{"compound": "BaTiRuO₆", "space_group": "P3̄1c", "method": "DFT-PBEsol", "mean atomic volume [Å³ per atom]": 14.5}
{"compound": "Cu3AsS4", "space_group": "I-42m", "system": "-1.2% biaxial strain in the (100) plane", "method": "PET-OMAD-S (machine-learned potential)", "mean atomic volume [Å³ per atom]": 17.6, "observed": "unstrained Cu3AsS4 (Pmn21): volume = 18.46 Å³/atom (diffraction)"}
{"compound": "LiBa₄Bi₃O₁₂", "space_group": "Im3̄m", "system": "uniaxial strain ε = -1% along [111]", "method": "DFT-PBEsol", "mean atomic volume [Å³ per atom]": 15.2}
{"compound": "Sr₂CuPd₃P₄", "space_group": "P4̄m2", "system": "(001) plane strained biaxially by +1.5%", "method": "DFT-PBEsol", "mean atomic volume [Å³ per atom]": 17.7}
{"compound": "gamma′-Ni₃Al", "space_group": "Pm3̄m", "system": "(001) plane strained biaxially by -2%", "method": "DFT-PBEsol", "mean atomic volume [Å³ per atom]": 10.7}
{"compound": "NbMoRuIr", "space_group": "F-43m", "method": "PET-OMat-S (machine-learned potential)", "mean atomic volume [Å³ per atom]": 15.6}
{"compound": "LiLuO₂", "space_group": "I4₁/amd", "system": "(110) plane strained biaxially by +1.5%", "method": "PET-OMat-S (machine-learned potential)", "mean atomic volume [Å³ per atom]": 12.2}
{"compound": "In₂AlGaSe₆", "space_group": "R3m", "system": "uniaxial strain ε = -0.75% along [112̄0]", "method": "PET-MAD-S 1.6+D3(BJ) (machine-learned potential)", "mean atomic volume [Å³ per atom]": 25.2}
{"compound": "Co", "space_group": "Fm-3m", "method": "DFT-PBEsol", "mean atomic volume [Å³ per atom]": 10.4, "observed": "volume = 11.13 Å³/atom (291 K, diffraction)"}
{"compound": "MnPt₂Ni₈", "space_group": "C2/m", "method": "DFT (r2SCAN)", "mean atomic volume [Å³ per atom]": 11.8}
{"compound": "FeRhPd", "space_group": "P4/nmm", "method": "MACE-MPA-0 (machine-learned potential)", "mean atomic volume [Å³ per atom]": 14.1}
{"compound": "C4H6I2N2Zn", "space_group": "Cmcm", "system": "at 2 GPa", "method": "DFT (LDA)", "mean atomic volume [Å³ per atom]": 13.8, "observed": "C4H6I2N2Zn (Cmcm) at ambient pressure: volume = 17.37 Å³/atom (220 K, diffraction)"}
{"compound": "IrB", "space_group": "Cmcm", "method": "MACE-MPA-0 (machine-learned potential)", "mean atomic volume [Å³ per atom]": 11.3}
{"compound": "Cs₃Ag₂I", "space_group": "P4/mmm", "method": "MACE-MPA-0 (machine-learned potential)", "mean atomic volume [Å³ per atom]": 47.6}
{"compound": "InAl₃SbAs₃", "space_group": "P3m1", "method": "DFT-PBEsol", "mean atomic volume [Å³ per atom]": 25.7}
{"compound": "Ca₂MgNi₄Al₃", "space_group": "P4̄m2", "system": "uniaxial strain ε = +0.8% along [001]", "method": "DFT (r2SCAN)", "mean atomic volume [Å³ per atom]": 17.2}
{"compound": "CaCoSn2", "space_group": "P4/nmm", "system": "at 6 GPa", "method": "hybrid DFT (HSE06)", "remark": "doubtful: the cells may be in different spin or electronic states, so their differences needn't come from the stated change", "mean atomic volume [Å³ per atom]": 20.7}
{"compound": "TiCo₅", "space_group": "F4̄3m", "method": "EAM (force field)", "mean atomic volume [Å³ per atom]": 12.4}
{"compound": "zinc-blende SiGe", "space_group": "F-43m", "system": "-3.6% uniaxial strain along [001]", "method": "Tersoff (force field)", "mean atomic volume [Å³ per atom]": 21.0}
{"compound": "MgRuAl", "space_group": "Amm2", "method": "vdW-DF-cx", "mean atomic volume [Å³ per atom]": 14.9}
{"compound": "In₂Al₄As₅P", "space_group": "P3m1", "method": "DFT-PBEsol", "mean atomic volume [Å³ per atom]": 24.1}
{"compound": "CoAg", "space_group": "R3̄m", "system": "under 6 GPa", "method": "EAM (force field)", "mean atomic volume [Å³ per atom]": 13.8}
{"compound": "C₁₃H₆F₃I₂N", "space_group": "P2₁2₁2₁", "system": "under 2 GPa", "method": "PET-OMAD-S+D3(BJ) (machine-learned potential)", "mean atomic volume [Å³ per atom]": 11.4, "observed": "C13H6F3I2N (P212121) at ambient pressure: volume = 13.91 Å³/atom (120 K, diffraction)"}
{"compound": "wurtzite ZnPo", "system": "(0001) plane strained biaxially by +2%", "method": "PET-MAD-S 1.6 (machine-learned potential)", "mean atomic volume [Å³ per atom]": 32.5, "observed": "unstrained ZnPo (F-43m): volume = 31.39 Å³/atom (diffraction)"}